DFT results

TlLaHg6Ti8O24 in Pm-3 | r2SCAN+rVV10 (remark: with spin-orbit coupling) | energy relative to the most stable decomposition products: 44 meV/atom
Ag2Zn2Fe(PO4)3 in Cc, no. 9 | PBEsol | net magnetization: 0.0 μ_B/atom
Ag3PTe4 in Pmn21, no. 31 | r2SCAN+rVV10 | calculated EP at the smallest direct gap: 1.46 eV
lanthanum nickel telluride (La4NiTe4) in P-43m, no. 215 | r2SCAN | net magnetization: 0.0 μ_B/atom
SrIr2CdBi2 intermetallic in P-4m2, no. 115 | r2SCAN | net magnetization: 0.0 μ_B/atom
LiGa2 intermetallic in Imma, no. 74 | r2SCAN | B0: 47 GPa
silver gallium sulfide (AgGa5S8) in P-42m, no. 111 | perturbation theory (r2SCAN) | ε∞ (AMSET input): 5.6
InPb in P63/mmc | r2SCAN | V/N: 29 Å3/atom
ScTiAl6 intermetallic in Fm-3m, no. 225 | r2SCAN | modulus of rigidity: 78 GPa | E-modulus: 188 GPa
BaPb3Dy2Ta2O12 in P21, no. 4 | r2SCAN (remark: 4f moments left out) | net magnetization: 0.0 μ_B/atom
(100)-oriented Mg5V6O10F2 surface in P4/mmm, no. 123 | r2SCAN+U | γ_surf: 1.2 J/m^2
SiO2 in P42/nmc, no. 137 | r2SCAN | frequency of the highest optical mode at q = 0 neglecting LO–TO splitting: 1199 cm-1 [experimental value: SiO2 (rutile (stishovite), P42/mnm): highest zone-centre phonon 967 cm⁻¹ (Raman scattering)]
Ti8NbGa2SbH3 in P4/mmm, no. 123 | r2SCAN (remark: the magnetic order is undecided) | largest local moment: 0.23 μB | magnetization: 0.11 T | magnitude of the spin polarisation P at the Fermi energy: 4 % | energy of the lowest non-ferromagnetic order relative to the ferromagnetic state: 3 meV per magnetic atom
calcium thorium oxide (CaTh2O5) in P21/c, no. 14 | r2SCAN with independent particles and HSE06's gap, where absorption reaches 1 per μm (remark: by direct transitions alone, 0.13 eV above the indirect gap) | optical absorption edge taken at α = 1 μm⁻¹: 5.74 eV
scandium indium sulfide (ScIn2S4) in P-3m1, no. 164 | r2SCAN+rVV10 | modulus of rigidity: 17 GPa | E-modulus: 43 GPa
CdSbP in P41212, no. 92, temperature: 300 | Boltzmann equation in PET-MAD, on a structure that the potential relaxed and DFT didn't | coherence fraction κC/κL at 300 K (MLIP, BTE): 2.16 % | relative contribution of four-phonon processes to the scattering of heat-carrying modes at 300 K, from the Boltzmann transport equation with a machine-learned potential: 12.5 % | phonon mean-free-path at a normalised accumulated thermal conductivity of 0.5 at 300 K (Peierls–Boltzmann equation, ML interatomic potential): 153.0 nm | lattice thermal conductivity κa at 300 K (Boltzmann transport, ML potential): 5.05 W/(m K) | lattice thermal conductivity κb at 300 K from BTE calculations with an ML potential: 5.05 W/(m K) | κL,c(300 K) from MLIP + phonon BTE: 4.00 W/(m K)
CdSnP2 in P-4m2, temperature: 300, grain: 20, mass of: Cd, mass: 65.4 | Boltzmann equation in PET-MAD, on a structure that the potential relaxed and DFT didn't, with Cd's mass set to 65.4 | κC/(κP + κC) at T = 300 K (MLIP-based phonon BTE, mass substitution on one element): 0.10 % | four-phonon scattering fraction for heat-carrying phonons at 300 K (BTE, MLIP, one element's mass changed): 25.8 % | Λ50 at 300 K (phonon BTE, MLIP, mass of one element changed): 296.2 nm | lattice thermal conductivity along the a axis at 300 K from the Boltzmann transport equation using a machine learning interatomic potential, with the mass of one element altered: 30.75 W/(m K) | b-axis lattice thermal conductivity κ_lat at 300 K with mass substitution on one element (machine-learned interatomic potential, phonon BTE): 30.75 W/(m K) | c-axis κL at 300 K (MLIP, phonon BTE, one element's mass modified): 28.62 W/(m K)
GeO2 in I41/amd | r2SCAN | V/N: 10 Å3/atom [experimental value: GeO2 (P42/mnm): volume 9.21 Å³/atom (diffraction)]
Li2GeSe3 in Cmc21, no. 36 | HSE06 | calculated smallest direct band-gap energy Eg,dir: 2.89 eV | bandgap calculated with spin–orbit coupling (SOC): 2.48 eV
cesium potassium antimonide (CsKSb) in R-3m, no. 166, (10-17) facet | r2SCAN+rVV10 | γ_surf: 0.3 J/m^2
Ni3Cu in Pm-3m | r2SCAN | mass density: 9.30 g/cm^3 | energy relative to the most stable decomposition products: 54 meV/atom | E_coh per atom: 4.41 eV atom⁻¹ | DOS at EF: 0.83 per eV per atom
Zn4Si10O23F2 in P21212, no. 18 | r2SCAN | net magnetization: 0.0 μ_B/atom
AgAlSi2As4 in I-42m, no. 121 | HSE06 | calculated smallest direct band-gap energy Eg,dir: 0.58 eV
silver tin telluride (Ag2SnTe3) in Cmc21, no. 36 | r2SCAN+rVV10 | mass density: 6.02 g/cm^3 | energy relative to the most stable decomposition products: 48 meV/atom | E_coh per atom: 3.00 eV atom⁻¹
Ca2In2N in R-3m | r2SCAN+rVV10, from the optical spectrum | ωp,intra: 4.53 eV
Ti8CN7 in Fm-3m | r2SCAN | α²F-weighted log-average phonon energy from r2SCAN: 35.7 meV | intrinsic London penetration depth calculated with r²SCAN: 42 nm | ξ0 (clean limit, r2SCAN): 72 nm | r2SCAN superconducting gap anisotropy on the Fermi surface: 41 % | λep⟨(ħω)²⟩ with the r²SCAN functional: 1201 meV²
CsGaS2-mC16 in C2/c, no. 15 | r2SCAN+rVV10 | modulus of rigidity: 9 GPa | E-modulus: 23 GPa
Sc2PbN in P63/mmc | PBEsol | V/N: 17 Å3/atom
(021)-oriented Mg2AsI6Br surface in C2/m, no. 12 | r2SCAN | γ_surf: 0.1 J/m^2
copper titanium oxide (CuTiO3) in C2/m, no. 12 | r2SCAN+U, with HSE06's ε∞ | ω_max(Γ) with LO–TO splitting: 865 cm-1 | Δn(0): 2.55
zinc beryllium sulfide (ZnBeS2) in P-4m2, no. 115, temperature: 300, grain: 20 | Boltzmann equation in r2SCAN | isotropic average of the lattice thermal conductivity tensor at 300 K (Boltzmann transport, r2SCAN meta-GGA): 27.65 W/(m K) | lattice thermal conductivity along the least conductive direction at 300 K (BTE, r2SCAN): 20.79 W/(m K) | κL,max/κL,min at 300 K (r2SCAN, BTE): 1.49 | mean fractional phonon linewidth at T = 300 K from r²SCAN Boltzmann transport calculations: 0.61 % | off-diagonal share of the lattice thermal conductivity at 300 K from r2SCAN Boltzmann transport: 0.26 % | r2SCAN orientationally averaged lattice thermal conductivity κ_lat for 20 nm grains at 300 K: 6.3 W/(m K)
silver arsenide (AgAs2) in P21/c, no. 14 | HSE06 | V/N: 23 Å3/atom